Simulation summary

[DFT-PBEsol] monoclinic Ti₈Si₇Ge in No. 12, neutral V(Ti) defect (site 3 of 3), pure-element reservoirs, 32-atom supercell: defect formation energy = 1.72 eV
[PBE+D3(BJ)] rock-salt LiCl in Fm-3m: ΔHf = -2.10 eV/atom [experiment: formation enthalpy = -408.5 kJ/mol (compiled standard enthalpy)]
[DFT (LDA)] Sc₃BiSe₂TeS₃, two-dimensional crystal (remark: doubtful): ionisation energy = 6.24 eV
[rev-vdW-DF2] hexagonal NbSeTe in No. 186, two-dimensional crystal, 4-layer: mean nearest-neighbour distance = 2.673 Å, vertical distance between the top and bottom atoms = 23.70 Å, average interlayer distance d = 6.727 Å
[DFT-r2SCAN] anhydrite (CaSO4) in Cmcm, (001) surface, 3.5 Å film: surface energy γ = 0.48 J/m2
[DFT-r2SCAN] trigonal ZnMg₅O₆ in No. 157, neutral V(O) defect (site 2 of 3), 36-atom supercell: average outward movement of the atoms coordinating the defect site = 0.004 Å, maximum displacement of a host atom from its unrelaxed position = 0.021 Å
[WC] 3C-SiC: calculated VBM–CBM gap = 1.27 eV [experiment: band gap = 2.36 eV (3C, 300 K)]
[DFT-r2SCAN] CuTe in Fm-3m, (110) surface, 5.7 Å film (remark: doubtful: it includes the strain energy of another functional's geometry): surface energy γ = 0.60 J/m2
[DFT-r2SCAN] tetragonal Rb₅H₄Cl(001) slab in No. 139, t_film = 12.4 Å: electron affinity (EA) = 0.55 eV
[DFT-PBEsol] monoclinic Cd₂Zn₂S₃Se in No. 8: calculated VBM–CBM gap = 1.06 eV
[PBE0] hexagonal MoSeTe in No. 186, two-dimensional crystal, 1-layer slab (remark: doubtful): ionisation energy = 5.46 eV
[DFT-r2SCAN] NiBr₂, two-dimensional crystal: electron affinity (EA) = 4.82 eV
[PBE+D4] NiAs-type MgTe in No. 194: average volume per atom = 25.6 Å³ per atom [experiment: MgTe (P63mc): volume = 32.42 Å³/atom (diffraction)]
[MACE-MPA-0 (machine-learned potential)] W in Im-3m: vL (polycrystal) = 5.462 km/s, shear sound speed (polycrystalline) = 2.812 km/s, Debye characteristic temperature from elastic data = 372.0 K [experiment: longitudinal speed of sound = 5.17 km/s, transverse speed of sound = 2.9 km/s, Debye temperature = 388 K (calorimetric)]
[DFT-PBEsol] orthorhombic GeSi₅ in No. 44: average volume per atom = 20.5 Å³ per atom
[DFT-PBE] base-centered orthorhombic (BCO) TiNi: lattice parameter along the a axis = 2.923 Å, b-axis length = 9.401 Å, c lattice constant = 4.019 Å, mass density = 6.410 g/cc, mean nearest-neighbour distance = 2.544 Å, minimum interatomic distance = 2.544 Å [experiment: TiNi (austenite, Pm-3m): density = 6.45 g/cm³ (typical value for wire)]
[PET-OMAD-S (machine-learned potential)] rhombohedral Zr₃Si₃N₈ in No. 146: polycrystalline shear modulus in the Voigt-Reuss-Hill approximation = 76.50 GPa, E_VRH = 197.9 GPa, second-order elastic constant C11 = 259.2 GPa, second-order elastic constant C12 = 112.8 GPa, second-order elastic constant C13 = 91.54 GPa, second-order elastic constant C33 = 333.8 GPa
[optB88-vdW] Janus PtSSe, two-dimensional crystal, 4-layer (remark: doubtful): average DOS within approximately ±0.2 eV of the Fermi level = 0.145 states/eV per atom
[DFT-PBE] rhombohedral Ga₄InAl₃As₈ in No. 160 (remark: doubtful: it includes the strain energy of another functional's geometry): mixing enthalpy with respect to R3m InGaAs₂ and R3m AlGaAs₂ = 3.721 meV per atom
[DFT-PBEsol] η-Sn₄Au in No. 68: ΔHf = -0.13 eV/atom [experiment: Sn4Au (η, Aea2): formation enthalpy = -38.7 kJ/mol (273 K)]
[PET-MAD-S 1.6 (machine-learned potential)] zinc-blende CdTe in F-43m, Zn substituting for Cd, 1 in 16: substitution energy = 0.02 eV
[DFT-PBEsol] ScAl2N3 in P63mc, Fe substituting for Sc, 1 in 6: calculated maximum bandgap in the neighbourhood of the Fermi energy = 0.928 eV, calculated ε(lowest unoccupied) − ε(highest occupied) = 0.928 eV
[MACE-MPA-0 (machine-learned potential)] triclinic Mg₂CaSrO₈ in No. 2: polycrystalline shear modulus in the Voigt-Reuss-Hill approximation = 38.76 GPa, E_VRH = 103.8 GPa, highest Γ-point phonon frequency of the simulation cell = 849.7 1/cm, mixing enthalpy with respect to P21/c CaMgO₄ and P21/c SrMgO₄ = -4.273 meV per atom, Hill-averaged Poisson ratio = 0.340, vL (polycrystal) = 6.745 km/s
[DFT-PBEsol] orthorhombic VTaN₂ in No. 44 (remark: without LO-TO splitting): highest phonon wavenumber at q = 0 (without LO–TO splitting) = 675 1/cm
[DFT-PBEsol] rhombohedral AuSbTe₂ in No. 160, Ni(Au) defect, 1/7 substitution: average DOS within approximately ±0.4 eV of the Fermi level = 0.571 states/eV per atom
[DFT (LDA)] rhombohedral SnPbSTe(112̄0) slab in No. 160, t_film = 4.3 Å: calculated VBM–CBM gap = 1.09 eV
[DFT (LDA)] Fe2Ni in I4/mmm, neutral Ni vacancy, under -0.5% of biaxial strain in the (001) plane, 27-atom cell, Fe-rich: defect formation energy = 2.26 eV
[DFT-PBE] orthorhombic NbTiO₄(010) slab in No. 65, t_film = 10.1 Å: average DOS within approximately ±0.2 eV of the Fermi level = 0.565 states/eV per atom
[DFT-PBEsol] monoclinic NiPd in No. 12, Ag(Ni) defect, dopant: Ag, 5.56%: lattice parameter along the a axis = 8.791 Å, b-axis length = 2.673 Å, c lattice constant = 4.467 Å, average of the 12 shortest interatomic distances from the doping site = 2.675 Å, lattice volume change on a per-atom basis = 1.395 %
[DFT-PBE] rhombohedral Ga₂PBi(112̄0) slab in No. 160, t_film = 8.4 Å: electron affinity (EA) = 3.81 eV
[DFT-r2SCAN] IrInBi in F-43m, (110) surface, 6.8 Å film: average DOS within approximately ±0.2 eV of the Fermi level = 0.641 states/eV per atom
[DFT-PBEsol] KO3Cl, (010) film, about 11 Å thick, with Se for the outermost O: mean nearest-neighbour distance = 1.804 Å, vertical distance between the top and bottom atoms = 11.75 Å, first-neighbor distance from a substitutional site to the film's host atoms = 2.191 Å